## ordered WSe<sub>0.5</sub>Te<sub>1.5</sub> (P2/m)
TASK results
m<sub>e</sub>*: 0.56 mₑ

## AlIn<sub>2</sub>NP<sub>2</sub> (Imm2)
mTASK results
m<sub>e</sub>*: 0.14 mₑ

## Sn<sub>4</sub>MnTe<sub>4</sub>Se (I4)
r2SCAN meta-GGA results
remark: doubtful: the gap is so narrow that the bands may be inverted
m<sub>e</sub>*: 0.22 mₑ

## ordered Mg<sub>0.1</sub>Zn<sub>0.3</sub>Cd<sub>0.6</sub>S<sub>0.2</sub>Te<sub>0.8</sub> (P1)
r2SCAN meta-GGA results
m<sub>e</sub>*: 0.12 mₑ

## BeCd2SeTe2 (I-4m2)
DFT (PBEsol) results
m<sub>e</sub>*: 0.11 mₑ

## NiO<sub>2</sub> (P6<sub>3</sub>mc), freestanding sheet, 3-layer slab
r2SCAN+rVV10 results
m<sub>e</sub>*: 0.82 mₑ

## VCsCl<sub>6</sub> (C2/m)
DFT (PBEsol) results
remark: doubtful
m<sub>e</sub>*: 2.01 mₑ

## BiGaPt<sub>2</sub>Zr<sub>2</sub> (I-42d)
r2SCAN meta-GGA results
m<sub>e</sub>*: 0.84 mₑ

## Ce<sub>2</sub>SO<sub>3</sub> (Pn-3m)
mTASK results
remark: doubtful
m<sub>e</sub>*: 3.60 mₑ

## SrCaNi4F12 (C2/m)
TM results
remark: doubtful
m<sub>e</sub>*: 5.90 mₑ

## zinc-blende CdSe (F-43m)
BLYP results
m<sub>e</sub>*: 0.04 mₑ
experiment: CdSe (F-43m): electron mass = 0.119 m_e (film, doped, 10.5 nm, 4.2 K, cyclotron resonance)

## BaSeP<sub>2</sub>O<sub>8</sub> (C2/m)
r2SCAN meta-GGA results
remark: doubtful
m<sub>e</sub>*: 1.03 mₑ

## Ba2NiF6 (P-3m1)
r2SCAN meta-GGA results
remark: doubtful
m<sub>e</sub>*: 4.96 mₑ

## ordered In<sub>0.6</sub>Al<sub>0.4</sub>As<sub>0.6</sub>Sb<sub>0.4</sub> (Imm2)
HISS results
m<sub>e</sub>*: 0.08 mₑ

## Ga<sub>2</sub>Te<sub>5</sub> (C2/m)
r2SCAN+D4 results
m<sub>e</sub>*: 0.43 mₑ

## SiC (R3m)
rVV10 results
m<sub>e</sub>*: 0.35 mₑ
experiment: SiC (phase not stated): electron mass = 0.6 m_e (mean value)